Computed values

Experimentally, HfTiO4 (orthorhombic alpha-PbO2 type, disordered, Pbcn) has a formation enthalpy of -3.513 eV/atom (powder, 298 K, oxide-melt solution calorimetry with tabulated oxide enthalpies). PBE gives HfTiO4 [P21/m] a formation energy of -3.25 eV per atom.